Calculated properties

When Y2InN3 in P-3m1, #164 is calculated with PET-MAD-S 1.6 (machine-learned potential), the lowest optical phonon at the zone centre (negative if imaginary) is 67.24 cm⁻¹.

When Hf3Sb2S3 in P-62m, #189 is calculated with PET-OMAD-S (machine-learned potential) (remark: without LO-TO splitting), the highest zone-center phonon frequency is 381 cm-1.

We ran DFT-PBE on a nanosheet of HfMoSe2Te2 (remark: doubtful) and found that its work function is 5.01 eV.

In the lab, InN (P63mc) shows a volume of 15.39 Å³/atom (diffraction). We ran DFT-PBEsol on wurtzite InN in P63mc and found that its volume is 15.5 Å³/atom.

We ran PBE+U on CdCo2As2O8 in Fddd, #70 and found that its lattice constant a is 6.779 Å, its lattice constant b is 12.62 Å and its lattice constant c is 16.29 Å.

We ran SevenNet-0 (machine-learned potential) on AlRu in Pm-3m, #221 (on the lattice of ZrRu) (remark: without LO-TO splitting) and found that its highest zone-center phonon frequency is 85 cm-1.

We ran DFT-PBEsol on HfTi3O8 in C2/m, #12 (+1.5% uniaxial strain along [010]) and found that its volume is 10.9 Å³/atom.

When Sc2Ge3S6 in R3m, #160 is calculated with DFT (LDA), the density of states within about 0.4 eV of the Fermi level is 0.206 states/eV per atom.

When Pd3Ag3Sn2 in Pmm2, #25 is calculated with DFT (LDA), the density of states within about 0.2 eV of the Fermi level is 0.379 states/eV per atom.

We ran PET-OMat-S (machine-learned potential) on w-AlN (+2% uniaxial strain along [0001], other dimensions held) and found that its lowest optical phonon at the zone centre (negative if imaginary) is 234.8 cm⁻¹.

When Sr2CrReO6 in Fm-3m, #225 (+0.5% biaxial strain in the (001) plane) is calculated with DFT-PBE (remark: doubtful), the density is 6.897 g/cm³, the mean distance to the nearest neighbour is 2.130 Å, the shortest distance from Sr to its first shell of neighbours is 2.784 Å, the longest distance from Sr to its first shell of neighbours is 2.796 Å and the strain normal to the (001) plane is -0.365 %.

When Al3P3N8 in R-3m is calculated with DFT-PBE, the density is 3.998 g/cm³, the mean distance to the nearest neighbour is 1.760 Å, the lattice constant a is 5.468 Å, the lattice constant c is 13.76 Å and the mean distance from the P site to its first shell of neighbours is 1.782 Å.

When TaNb3C4 in P-6m2, #187 (+1.6% biaxial strain in the (0001) plane) is calculated with optB86b-vdW (remark: doubtful), the density of states within about 0.2 eV of the Fermi level is 0.476 states/eV per atom.

We ran DFT (LDA) on ZrMoCN in P3m1 and found that its lattice constant a is 2.999 Å, its lattice constant c is 5.511 Å, its density is 8.246 g/cm³ and its mean distance to the nearest neighbour is 2.178 Å.

When In6P3As2Sb in P-4m2, #115 is calculated with SevenNet-l3i5 (machine-learned potential), the elastic constant C44 is 28.86 GPa, the Poisson's ratio (Hill average) is 0.283, the Vickers hardness (empirical estimate) is 3.676 GPa, the longitudinal speed of sound in a polycrystal is 4.009 km/s, the transverse speed of sound in a polycrystal is 2.206 km/s and the elastic Debye temperature is 237.9 K.

When Ge3Si3C2 in P3m1, #156 is calculated with PET-OMat-S (machine-learned potential), the volume is 15.7 Å³/atom.